Simulation summary

compound	space group	system	method	remark	result	experiment
ZrMnPt₂	P4/mmm, No. 123	on the lattice of ZrMnRh2	DFT (PBEsol)	-	computed bandgap 0.00 eV	-
Lu₂Pt₃PdGa₂	P3m1, No. 156	-	MACE-MPA-0 (machine-learned potential)	-	formation energy from the elements -1.06 eV atom⁻¹	-
α-uranium disilicide	-	-	r2SCAN meta-GGA	-	length of lattice vector a 3.865 Å; lattice constant c 14.08 Å; crystal density 9.287 g/cm3; average nearest-neighbour interatomic distance 2.514 Å	a = 3.922, c = 14.154 Å (diffraction), density = 8.98 g/cm³ (body-centred tetragonal, theoretical density)
B2 IrAl	-	+1% uniaxial strain along [110]	DFT-LDA	-	computed bandgap 0.00 eV	-
BaSnS₃	Pm3̄m, No. 221	at 12 GPa	DFT-LDA	-	N(E) within ~0.2 eV of EF 0.313 states/eV per atom; Hill shear modulus 50.30 GPa; aggregate Young's modulus Y (VRH) 132.7 GPa; elastic constant C11 241.4 GPa; elastic constant C12 62.65 GPa; elastic constant C44 33.55 GPa	-
V2Se3SH2	R3m	-	DFT-LDA	doubtful: it includes the strain energy of another functional's geometry	ΔE vs. Pm order -1.610 meV/atom	-
Ni₂AuCuIn₂	P6̄m2, No. 187	-	HSE06 hybrid DFT	-	lowest zone-centre optic mode frequency (negative when imaginary) -59.35 cm^-1	-
TaNbB4	Immm	-	HSEsol+SOC	-	computed bandgap 0.00 eV	-
LaYLu₂O₆	P4/mmm, No. 123	-	r2SCAN meta-GGA	-	mean atomic volume 14.9 Å³ per atom	-
NbMo₃	P2₁/m, No. 11	-	r2SCAN meta-GGA	-	mean atomic volume 16.6 Å³ per atom	-
CsRbNaAs	P6₃mc, No. 186	at 1 GPa	DFT (PBEsol)	-	computed lowest direct bandgap 0.401 eV	-
Pb3SeTe2	P-3m1	-	r2SCAN meta-GGA	-	crystal density 8.022 g/cm3; average nearest-neighbour interatomic distance 3.185 Å; length of lattice vector a 4.536 Å; lattice constant c 11.10 Å; average distance from the Pb site to the atoms in its nearest-neighbour shell 3.199 Å	-
Mg₂In₂O₅	P6₃/mmc, No. 194	-	HSE06 hybrid DFT	-	optical absorption threshold at 10 per micron 4.072 eV; reflectance at 589 nm 9.062 %; 589 nm refractive index 1.861; Im(ñ) at 589 nm 0.000; 193 nm refractive index 1.916; Im(ñ) at 193 nm 0.409	-
IrCo₃	Imm2, No. 44	-	DFT (PBEsol)	-	N(E) within ~0.2 eV of EF 1.115 states/eV per atom; ⟨vF⟩ 2.721 10⁵ m/s; spin polarization P close to the Fermi level -12.65 %; maximum atom-resolved spin moment 1.658 μB	-
B1 indium phosphide	-	at 1 GPa	rSCAN	-	mean atomic volume 20.4 Å³ per atom	InP (F-43m) at ambient pressure: volume = 25.41 Å³/atom (diffraction)
scandium dioxide	C2/m, No. 12	+1.2% biaxial strain in the (001) plane	SevenNet-l3i5+D3(BJ) (machine-learned potential)	-	energy relative to the unstrained structure 2.536 meV/atom; avg. in-plane stress (+ = tension) 3.124 GPa	-